compound & space group & case & functional & remark & ionization potential (IP) [eV] & experiment \\
\hline
SnPtS₂Se₂ & C2/m, No. 12 & 2D sheet, number of layers: 2 & PBE & - & 5.3 & - \\
rhombohedral Sb₂Se₃ & R3̄m, No. 166 & 2D sheet, number of layers: 2 & PBEsol+D3(BJ) & - & 5.2 & Sb2Se3 (orthorhombic, Pbnm setting, Pnma): ionisation energy 5.13 eV ((100) face, XPS valence band edge and secondary electron cut-off) \\
BVS₄ & I4̄, No. 82 & (100) surface plane, 5.1-Å-thick slab & PBEsol & - & 5.9 & - \\
Cd₅SSe₂Te₂ & R3m, No. 160 & (112̄0) surface plane, 8.9-Å-thick slab & PW91 & - & 5.6 & - \\
GeSb₂Se₄ & - & 2D sheet & optB88-vdW & doubtful & 4.9 & - \\
wurtzite HgSe & P63mc & (10-10) surface, 11.3 Å film & PBEsol & - & 5.3 & HgSe (F-43m): ionisation energy 5.8 eV (photoelectric threshold) \\
alpha-AlF₃ & R3̄c, No. 167 & (101̄0) surface plane, 5.7-Å-thick slab & PBE & - & 9.9 & - \\
ordered GeS₀.₅Se₀.₅ & P2₁/m, No. 11 & 2D sheet, number of layers: 4 & rev-vdW-DF2 & - & 4.9 & GeS0.5Se0.5 (alloy, Pnma): ionisation energy 5.6 eV (XPS) \\
AlN & Fm3̄m, No. 225 & (001) surface plane, 10.1-Å-thick slab & rVV10 & - & 4.9 & AlN (P63mc): ionisation energy 9.5 eV (air-exposed epitaxial film, unchanged after sputter and anneal, synchrotron ARUPS) \\
V2Cl2FBr3 & - & sheet & r2SCAN & doubtful & 6.5 & - \\
Cs₂GeF₆ & Fm3̄m, No. 225 & (110) surface plane, 9.7-Å-thick slab & PBE0@PBE & - & 10.3 & - \\
α-TeO₂ & - & (001) surface plane, 7.4-Å-thick slab & PBE+D3 & - & 6.2 & - \\